DFT results

Q: What does PET-OMAD-S (machine-learned potential) give for ordered GaP0.5Sb0.5 (C2)?
A: The bulk modulus B is 61 GPa.

Q: What does DFT-LDA give for a freestanding sheet of ordered GaTe0.25Se0.25S0.5?
A: The calculated band gap is 1.68 eV.

Task: estimate the DFT-LDA result for the (010) surface of InGa2Al2As5 (Cm) (6.2 Å film).
Answer: surface formation energy 0.86 J m-2

Q: What does PBE+D3(BJ) give for a sheet of BiSb3Se4Te2 (Pm) (2 layers)?
A: The electron affinity (EA) is 4.71 eV.

Q: What does PW91 give for the (11-20) surface of YSeH (P-6m2) (5.7 Å film)?
A: The IP is 4.51 eV.

Task: estimate the optB86b-vdW result for a neutral boron vacancy defect (v_B) (next to 4 N) in B3N2P (P3m1) (24-atom simulation cell, with respect to the elemental phases) (remark: doubtful: it includes the strain energy of another functional's geometry).
Answer: formation energy E_f 2.98 eV

Q: What does DFT-LDA give for the (100) face of ordered K0.6Na0.4Cl (Immm) (8.3-Å-thick slab)?
A: The IP is 5.72 eV.

Task: estimate the GGA-PBE result for the (111) face of Al3Co (Pm-3m) (4.3-Å-thick slab).
Answer: E_vac − EF 4.47 eV

Q: What does HSEsol give for the (0001) face of quartz-type germanium(IV) oxide (5.8-Å-thick slab)?
A: The electron affinity (EA) is 5.99 eV.

Q: What does SevenNet-l3i5 (machine-learned potential) give for a neutral cadmium vacancy defect (v_Cd) in spinel cadmium indium oxide (28-atom simulation cell, with respect to the elemental phases)?
A: The formation energy E_f is 5.14 eV.

Q: What does GGA-PBEsol give for the (111) face of Co3Pt (Pm-3m) (4.2-Å-thick slab)?
A: The surface formation energy is 2.16 J m-2.

Task: estimate the PBE0@PBE result for the (010) face of ordered Mg0.25Zn0.75O (Cm) (6.5-Å-thick slab).
Answer: electron affinity (EA) 3.48 eV

Q: What does r2SCAN+D3(BJ) give for corundum-type gallium sesquioxide?
A: The average electron effective mass is 0.24 m_0.
When Ga2O3 (alpha (corundum, rhombohedral), R-3c) is measured, the electron mass is 0.297 m_e (film, in the basal plane, infrared ellipsometry).

Task: estimate the GGA-PBEsol result for RuIrCo3 (I4mm).
Answer: length of lattice vector a 2.611 Å, length of lattice vector c 17.28 Å, mass per unit volume 13.25 g/cm^3, avg. NN distance rNN 2.484 Å and shortest interatomic distance 2.426 Å

Task: estimate the r2SCAN+SOC result for MoAg (P21/m) (remark: doubtful: it includes the strain energy of another functional's geometry).
Answer: heat of formation 0.44 eV atom⁻¹

Q: What does SevenNet-l3i5+D3(BJ) (machine-learned potential) give for beta-NaFeO2-type magnesium silicon nitride?
A: The heat of formation is -1.34 eV atom⁻¹.

Q: What does revPBE+D3(BJ) give for a neutral Ga vacancy in InGaPSb (Pmm2) (32-atom cell, from the pure elements) (remark: doubtful: it includes the strain energy of another functional's geometry)?
A: The formation energy E_f is 2.15 eV.

Q: What does PBE+D3(BJ) give for a freestanding sheet of ordered Cd0.5Zn0.5Cl2 (C2/m) (N = 2 layers)?
A: The electron affinity (EA) is 3.90 eV.

Q: What does GGA-PBEsol give for rock-salt CsF (Fm-3m)?
A: The length of lattice vector a is 5.961 Å, the mass per unit volume is 4.763 g/cm^3, the avg. NN distance rNN is 2.981 Å and the shortest interatomic distance is 2.981 Å.
Measurements on it find a = 6.02 Å (NaCl structure, 293 K) and a density of 4.64 g/cm³ (single crystal).

Task: estimate the GGA-PBEsol result for a neutral Al vacancy (site 1 of 5) in Co2PtCu2Al5 (P4mm) (40-atom cell).
Answer: mean density of states in a window of roughly ±0.4 eV centred on EF 0.433 states/eV per atom

Task: estimate the GGA-PBEsol result for MnFe2Ni (P4/mmm).
Answer: mean density of states in a window of roughly ±0.2 eV centred on EF 1.721 states/eV per atom, average electron speed at the Fermi level 2.518 10⁵ m/s and largest local spin magnetic moment μ_spin 0.000 μ_B

Q: What does r2SCAN meta-GGA give for the (010) face of Ta5NbC3N3 (Amm2) (4.5-Å-thick slab)?
A: The mean density of states in a window of roughly ±0.2 eV centred on EF is 0.972 states/eV per atom.

Q: What does r2SCAN meta-GGA give for an antimony-for-lead substitution (Sb_Pb) in La5Pb3 (P6_3/mcm) (1 out of 12)?
A: The mean density of states in a window of roughly ±0.4 eV centred on EF is 0.903 states/eV per atom.

Q: What does GGA-PBEsol give for neutral nitrogen in an interstitial position (N_i) in columbium carbide (I4/mmm) (biaxial ε∥ = +1.6% on (001), 32 atoms/cell)?
A: The mean density of states in a window of roughly ±0.4 eV centred on EF is 0.339 states/eV per atom.